Calculated properties

According to PBEsol+D3(BJ), CaC2 in I4/mmm has an atomic volume of 14.9 Å^3/atom. In experiments on CaC2 (P-1), the volume is 16.32 Å³/atom (diffraction).
At the hybrid DFT (HSE06) level, intermetallic Mg$_3$Y$_2$CuAu in P1 (remark: doubtful: it includes the strain energy of another functional's geometry) shows a ΔE vs. Amm2 order of 0.747 meV/atom.
According to AM05, Sr2Ca2P2Se in I4/mmm (at 1 GPa) has a calculated band gap E$_g$ of 0.59 eV.
According to DFT (PBEsol), intermetallic Ti$_5$FeZn$_4$ in P4/mmm (on the lattice of Zr5FeZn4) has a density of states N(E) averaged over approximately E$_F$ ± 0.2 eV of 0.781 states/eV per atom, a spin polarization near E$_F$ of 3.96 %, a maximum local spin moment of 1.591 μB, an E$_{MCA}$ (positive: easy axis, negative: easy plane) of 0.001 meV/atom, a uniaxial magnetocrystalline anisotropy constant K$_u$ (positive for easy axis) of 0.011 MJ/m³ and an orbital magnetic moment of the most magnetic element of 0.036 μB.
According to r²SCAN+rVV10, Y$_2$RuPt$_3$Si$_4$ (yttrium ruthenium platinum silicide) in P$\bar{4}$m2 has an atomic volume of 16.7 Å^3/atom.
According to PET-OMat-S (machine-learned potential), intermetallic SrPdNiGa$_5$ in Imm2 (remark: without LO-TO splitting) has a highest-frequency Γ mode without LO–TO splitting of 295 cm⁻¹.
According to hybrid DFT (HSE06), ordered Sn$_{0.125}$Ge$_{0.125}$Si$_{0.75}$ in C2 (I-4 order) has a calculated band gap E$_g$ of 1.03 eV.
At the DFT (LDA) level, intermetallic Pt$_2$NiAl$_3$ in Ibam shows a calculated band gap E$_g$ of 0.00 eV.
At the hybrid DFT (HSE06) level, ordered In$_{0.6}$Al$_{0.4}$P$_{0.6}$Sb$_{0.4}$ in Imm2 (-0.5% uniaxial strain along [100]) shows a calculated direct band gap of 1.175 eV.
At the hybrid DFT (HSE06) level, KUCuSe$_3$ (potassium uranium copper selenide) in Cmcm (remark: doubtful: it includes the strain energy of another functional's geometry) shows a formation energy of -1.43 eV/atom.
At the HSE06+D3 level, HfSnS$_4$ (hafnium tin sulfide) in C2/m (+3% biaxial strain in the (100) plane) shows an atomic volume of 24.3 Å^3/atom.
According to vdW-DF-cx, Sr$_2$MnZnO$_2$SeS in P3m1 has a maximum local spin moment of 4.404 μB.
At the rVV10 level, W$_2$TiSe$_6$ (tungsten titanium selenide) in P$\bar{6}$m2 shows an atomic volume of 22.4 Å^3/atom.
At the DFT (r2SCAN) level, CaSnN₂ in Pmmn, #59 (on the lattice of CaTiN2) shows a mean distance to the closest neighbouring atom of 1.999 angstrom and a mean Sn-site bond distance (CN = 5) of 2.050 angstrom.
At the DFT (r2SCAN) level, BaB$_2$GeO$_6$ in R$\bar{3}$ shows a G$_{VRH}$ of 53.38 GPa, a Hill Young's modulus E$_H$ of 139.8 GPa, a C11 of 290.4 GPa, a C12 of 81.20 GPa and a C13 of 88.27 GPa.
At the hybrid DFT (HSE06) level, Mg4Pd3Zn in R-3m shows a calculated band gap E$_g$ of 0.00 eV.
According to DFT (PBEsol), UPd₅Al₂ in I4/mmm, #139 (+1.5% biaxial strain in the (110) plane) has a magnetization M of 0.27 μB/atom.
At the DFT (r2SCAN) level, intermetallic Ti$_5$Pb in Cmmm (-0.5% biaxial strain in the (001) plane) shows a unit cell dimension a of 4.078 angstrom, a cell length b of 13.17 angstrom, a c-axis length of 4.060 angstrom, a ρ of 6.802 g/cm3, a mean distance to the closest neighbouring atom of 2.853 angstrom and a shortest Ti–neighbor distance in the first coordination shell of 2.836 angstrom.
According to r²SCAN+D3(BJ), SiHBr$_3$ in P6$_3$ has a hole effective mass (harmonic mean over directions) of 2.509 m0.
According to MACE-MPA-0 (machine-learned potential), Mg6Ir2Ag in P-3m1 has an atomic volume of 17.4 Å^3/atom.
According to r²SCAN+rVV10, BaIn$_2$B$_2$O$_7$ in Cmcm has an electron effective mass m* of 0.44 m0.
At the DFT (r2SCAN) level, ordered Si$_{0.5}$Ge$_{0.1}$Sn$_{0.4}$ in R3m shows an atomic volume of 26.0 Å^3/atom.
According to rigid-ion Morse (force field), Mg$_2$GeO$_4$ in I$\bar{4}$2d has a G$_{VRH}$ of 31.61 GPa, a Hill Young's modulus E$_H$ of 86.08 GPa, a C11 of 118.1 GPa, a C12 of 80.79 GPa, a C13 of 110.4 GPa and a C33 of 160.8 GPa. Experiment gives Mg2GeO4 (spinel, Fd-3m) a shear modulus of 110 GPa (single crystal, 298 K).
According to PET-OMAD-S (machine-learned potential), K4Cu2AsSb in Amm2 has a formation energy of -0.30 eV/atom.
At the HSE12s level, Sr2FeWO6 in Fm-3m (spins alternating (001) planes) shows a calculated band gap E$_g$ of 0.00 eV.
At the r²SCAN+D3(BJ) level, ordered GaSe$_{0.25}$S$_{0.75}$ in C2/m (C2/m order with 44% unlike pairs) shows a calculated band gap E$_g$ of 1.81 eV.
According to N12, Bi$_2$O$_2$S in Pnnm has a median photon energy of the optical transitions of 4.187 eV.
At the DFT (PBEsol) level, Fe3Pd3Mn2 in Pmmm (+0.8% biaxial strain in the (001) plane) (remark: not the ground state) shows a magnetization M of 2.07 μB/atom.
At the PET-OMat-S (machine-learned potential) level, ordered Cd$_{0.5}$Hg$_{0.5}$VO$_3$ in P1 shows an atomic volume of 19.5 Å^3/atom.
According to hybrid DFT (HSE06), Al$_6$MoO$_{12}$ (aluminum molybdenum oxide) in R$\bar{3}$ has a ρ of 4.386 g/cm3, a mean distance to the closest neighbouring atom of 1.856 angstrom, a unit cell dimension a of 8.574 angstrom, a c-axis length of 8.026 angstrom and a mean Al-site bond distance (CN = 6) of 1.932 angstrom.
According to DFT (r2SCAN), hexagonal FeGe (+1.6% uniaxial strain along [11-20]) (remark: doubtful) has an atomic volume of 14.9 Å^3/atom. Experimentally, unstrained FeGe (P213) has a volume of 12.89 Å³/atom (diffraction).
At the DFT (PBEsol) level, intermetallic Mn$_7$Sn in Fm$\bar{3}$m (remark: doubtful) shows a magnetization M of 1.00 μB/atom.